Within DFT (r2SCAN), Cu3Ga in Pm-3m is found to have an incompressibility of 149 GPa. Within r2SCAN+D4, Mg$_2$CdZn$_2$Se$_5$ in I$\bar{4}$m2, no. 119 (+3.6% uniaxial strain along [100], other dimensions held) is found to have a calculated E$_g$ (direct) of 1.876 eV. Within HSEsol, CsMgIrCl$_6$ in P312, no. 149 is found to have a volume per atom of 29.3 Å³/atom. Within PET-OMat-S (machine-learned potential), TaV$_4$Mo in Cmmm, no. 65 is found to have an incompressibility of 183 GPa. Within r2SCAN+rVV10, rhombohedral BiFeO$_3$ (remark: doubtful) is found to have a harmonic average of the effective mass of holes over crystal directions of 1.519 m_e. Ir$_3$Co$_2$ in I4/mmm, no. 139 was studied in DFT (r2SCAN), where its ρ$_{calc}$ equals 17.68 g/cm³, its mean nearest-neighbour distance equals 2.604 Å, its unit-cell edge length a equals 2.684 Å, its unit-cell edge length c equals 18.12 Å and its ⟨d$_{NN}$⟩ (Co site, 12-fold coordination) equals 2.631 Å. Cu$_2$HgSiS$_2$TeSe in P1, no. 1 was studied in DFT (r2SCAN), where its harmonic average of the effective mass of holes over crystal directions equals 0.234 m_e. Al2PAs in Pmn21 (+2.4% uniaxial strain along [010]) was studied in DD-r2SCANH, where its calculated E$_g$ (direct) equals 2.610 eV. TiMoAs2 in Pmc21 (-1% uniaxial strain along [001]) was studied in DFT (r2SCAN), where its unit-cell edge length a equals 3.436 Å, its unit-cell parameter b equals 6.426 Å, its unit-cell edge length c equals 6.040 Å, its ρ$_{calc}$ equals 7.314 g/cm³, its mean nearest-neighbour distance equals 2.505 Å and its minimum first-shell distance around Ti equals 2.495 Å. Within hybrid DFT (HSE06), a 2D slab of As$_5$P is found to have a calculated bandgap of 0.83 eV. C12H36Cl12O6S6Tc3 in P-1 (at 3 GPa) was studied in DFT-LDA (remark: doubtful), where its harmonic average of the effective mass of holes over crystal directions equals 5.392 m_e. Within DD-r2SCANH, Ba$_2$SnO$_4$ in Fddd, no. 70 is found to have a calculated bandgap of 5.45 eV. NbCoNiCu in Pmmm was studied in DFT (r2SCAN), where its enthalpy of formation equals 0.05 eV/atom. HfSnS$_3$Se in Pm, no. 6 was studied in vdW-DF2 (remark: doubtful: this method may have relaxed the cell to another structure than the given one), where its incompressibility equals 22 GPa. MnCoBi$_3$ in Cmmm, no. 65 (+3.6% shear strain between [001] and [010]) was studied in DFT (r2SCAN), where its electronic density of states near the Fermi level (within about 0.2 eV) equals 0.490 states/eV per atom, its spin polarization near E$_F$ equals -7.16 % and its maximum site-projected spin moment equals 3.978 Bohr magnetons. LaBiO$_4$ in C2/c, no. 15 (+1% uniaxial strain along [010], other dimensions held) was studied in hybrid DFT (HSE06), where its mean nearest-neighbour distance equals 2.100 Å, its minimum first-shell distance around Bi equals 2.020 Å and its maximum first-shell Bi–neighbour separation r$_{max}$ equals 2.361 Å. YTi$_3$N$_4$ in P6$_3$/mmc, no. 194 (on the lattice of YHf3N4) was studied in PET-OMAD-S (machine-learned potential), where its C$_{44}$ equals 87.54 GPa, its Poisson's ratio (Hill) equals 0.200, its polycrystalline longitudinal sound velocity equals 7.198 km/s, its shear sound speed (polycrystalline) equals 4.407 km/s and its Θ$_D$ (elastic) equals 633.4 K. Within DFT (PBEsol), CaAg in Pm-3m is found to have a C$_{44}$ of 23.59 GPa, a Poisson's ratio (Hill) of 0.303, a polycrystalline longitudinal sound velocity of 3.660 km/s, a shear sound speed (polycrystalline) of 1.946 km/s and a Θ$_D$ (elastic) of 223.8 K. Within r2SCAN+SOC, NpOs$_2$Si$_2$ in I4/mmm, no. 139 is found to have an electronic density of states near the Fermi level (within about 0.2 eV) of 0.635 states/eV per atom, a maximum site-projected spin moment of 3.389 Bohr magnetons and a maximum absolute local orbital moment of 1.576 Bohr magnetons. Within MGGAC, Mg2HfZrN4 in P2/m is found to have a calculated E$_g$ (direct) of 1.776 eV. Within DFT (r2SCAN), Sr$_4$Ir$_4$Ga$_2$SiGe in I4mm, no. 107 is found to have an electronic density of states near the Fermi level (within about 0.4 eV) of 0.456 states/eV per atom. Within MACE-MPA-0 (machine-learned potential), MnAgGa$_2$ in P4/mmm, no. 123 is found to have a Hill shear modulus of 19.22 GPa, a Young's modulus (Voigt–Reuss–Hill average) of 53.55 GPa, a C$_{11}$ of 157.4 GPa, a C$_{12}$ of 41.52 GPa, a C$_{13}$ of 63.94 GPa and a C$_{33}$ of 105.0 GPa. CsCl-type CoGa (at 15 GPa) was studied in vdW-DF3-opt2, where its volume per atom equals 10.8 Å³/atom. Experimentally, CoGa (Pm-3m) at ambient pressure has a volume of 11.98 Å³/atom (diffraction). Within DFT (r2SCAN), TiWMoCo$_5$ in Amm2, no. 38 (remark: doubtful) is found to have a volume per atom of 12.4 Å³/atom.